Simulation summary

Calculations on the gadolinium palladium silicide GdPd₂Si₂ (I4/mmm) (ε_[001] = -4.5%, uniaxial) with PBEsol+SOC yield a density of states within about 0.2 eV of the Fermi level of 0.475 states/eV per atom, a largest spin moment on one atom of 6.762 μB and a largest orbital moment on one atom, in size of 0.043 μB.

Calculations on the tantalum vanadium tin selenide Ta₂VSnSe₈ (P3m1) (ε_[112̄0] = -3%, uniaxial) with HSE06 hybrid DFT yield a largest spin moment on one atom of 1.745 μB.

Calculations on the chromium copper phosphide CrCu₅P (P4/mmm) with MACE-MPA-0 (machine-learned potential) (remark: not the ground state) yield a volume of 13.4 Å³ per atom.

In the lab, Pb4Fe3O8Br (P4/mmm) at ambient pressure shows an ordered moment of 4.01 μB (for Fe, 10 K, neutron powder diffraction). Calculations on hematophanite-type Pb₄Fe₃O₈Br (under an applied pressure of 3 GPa) with BEEF-vdW yield a density of states within about 0.4 eV of the Fermi level of 0.404 states/eV per atom, a spin polarisation near the Fermi level of -65.00 % and a largest spin moment on one atom of 3.636 μB.

With PET-OMat-S (machine-learned potential), we obtain for CaMnAsH (P4/nmm) a bulk modulus of 63 GPa.

Calculations on NbPtS₂TeSe (P1) (ordering with P1 symmetry, 60% of pairs unlike) with r2SCAN+D3(BJ) yield an energy of formation of -0.66 eV per atom.

With PET-OMat-S (machine-learned potential), we obtain for In₂B₃N₃P₂ (I4̄m2) an energy of formation of -0.02 eV per atom.

With DD-RSH-CAM, we obtain for HI (hydrogen iodide) (Pnma) a calculated band gap of 6.43 eV.